Simulation summary

DFT-r2SCAN predicts that KFeO2 [Ima2] has a largest atomic moment of 3.48 μB, a magnetisation of 0.00 T and a lead of parallel spins over the best other order of -471.2 meV per magnetic atom. As measured, KFeO2 (Pbca) has an ordered moment of 3.91 μB (for Fe, neutron powder diffraction).
DFT-HSE06 predicts that TlCaI3 [Pm-3m] has a computed band gap of 3.41 eV.
r2SCAN+rVV10 predicts that LiHoF4 [I4_1/a] has a bulk modulus of 95 GPa.
DFT-r2SCAN gives CaAuSb [P6_3/mmc] a density of 7.75 g/cm³, a cohesive energy of 3.60 eV/atom and a states at Fermi level of 0.04 per eV per atom.
r2SCAN+rVV10 gives TlAsTe2 [Fd-3m] a density of 7.45 g/cm³, an energy above competing phases of 36 meV/atom and a cohesive energy of 2.71 eV/atom.
DFT-r2SCAN gives BaCo2Ga4 [P4/mmm] (no spin) a formation energy of -0.12 eV per atom.
r2SCAN+rVV10 gives TlFeBr4 [Pnna] a magnetic moment of 0.00 μB per atom.
DFT-HSE06 gives KMnO4 [I4_1/a] a computed least direct gap of 3.19 eV.